According to HSE06+D3(BJ), Ti3Se4STe in Cm, #8 (remark: doubtful: it includes the strain energy of another functional's geometry) has an E_form of -1.23 eV atom⁻¹.
According to r2SCAN+D3(BJ), V5Al4 in I4/mmm, #139 (remark: doubtful: it includes the strain energy of another functional's geometry) has an E_form of -0.20 eV atom⁻¹.
According to DFT-PBEsol, CoPt3Al4 in Im-3m has an E_form of -0.84 eV atom⁻¹.
According to optB88-vdW, Zr6CuTe2 in P-62m, #189 (remark: doubtful: it includes the strain energy of another functional's geometry) has an E_form of -0.46 eV atom⁻¹.
At the PET-MAD-S 1.6 (machine-learned potential) level, Au8Ag2InSn in C2/m, #12 shows an E_form of -0.05 eV atom⁻¹.
At the rev-vdW-DF2 level, an isolated sheet of In2Ga2S3Se in Cm, #8 (1-layer slab) shows an E_form of -0.56 eV atom⁻¹.
In experiments on Pt2Al3 (P-3m1), the formation enthalpy is -475 kJ/mol (quoted from the de Boer and Pretorius compilations). At the hybrid DFT (HSE06) level, Pt2Al3 in P-3m1 (remark: doubtful: it includes the strain energy of another functional's geometry) shows an E_form of -1.17 eV atom⁻¹.
According to PET-MAD-S 1.6 (machine-learned potential), CaCdPH in P63mc, #186 has an E_form of -0.68 eV atom⁻¹.
According to r2SCAN+rVV10, Ge2Bi2S5 in P-3m1, #164 has an E_form of -0.36 eV atom⁻¹.
Experimentally, Sn2S3 (orthorhombic, Pnma) has a formation enthalpy of -263.6 kJ/mol, or -0.5464 eV/atom (298 K). At the DFT (LDA) level, Sn2S3 in R-3 shows an E_form of -0.55 eV atom⁻¹.
According to DFT-PBEsol, ZrHgS2 in R-3m, #166 (remark: doubtful: it relaxed to a cell whose proportions differ from the given one's by over 8%) has an E_form of -1.15 eV atom⁻¹.
According to hybrid DFT (HSE06), SiSn in I213, #199 (remark: doubtful: it includes the strain energy of another functional's geometry) has an E_form of 0.39 eV atom⁻¹.
According to DFT-PBEsol, Sr8SiGe3O16 in P1, #1 has an E_form of -2.72 eV atom⁻¹.
According to DFT (r2SCAN), InAl4Sb5 in Imm2, #44 has an E_form of -0.25 eV atom⁻¹.
According to DFT-PBEsol, Zr2Pd3NiAl2 in P3m1 has an E_form of -0.78 eV atom⁻¹.
At the DFT-PBEsol level, K2CuAgHf2S6 in Amm2, #38 shows an E_form of -1.25 eV atom⁻¹.
At the PET-OMat-S (machine-learned potential) level, ZrTaNi4Si4 in Cmmm, #65 shows an E_form of -0.66 eV atom⁻¹.
According to DFT-PBEsol, Ni2AuAgSn4 in C2/m, #12 has an E_form of -0.22 eV atom⁻¹.
According to MS-PBEl, Ta6CrRu in I4/mmm, #139 (remark: doubtful: it includes the strain energy of another functional's geometry) has an E_form of -0.14 eV atom⁻¹.
At the DFT-PBEsol level, Hf8AlGa3S2 in P1, #1 shows an E_form of -0.75 eV atom⁻¹.
At the SG4 level, Mg3Ag2Ga9 in Immm, #71 (remark: doubtful: it includes the strain energy of another functional's geometry) shows an E_form of -0.12 eV atom⁻¹.
According to DFT (r2SCAN), Mn4CoNi3 in Fmm2 (remark: not the ground state; doubtful) has an E_form of 0.31 eV atom⁻¹.
At the DFT (LDA) level, an isolated sheet of VSn2S4Se2 in C2/m, #12 (1-layer slab) (remark: doubtful: it includes the strain energy of another functional's geometry) shows an E_form of -0.50 eV atom⁻¹.
According to PET-OMat-S (machine-learned potential), Hf2GaC in P63/mmc has an E_form of -0.79 eV atom⁻¹.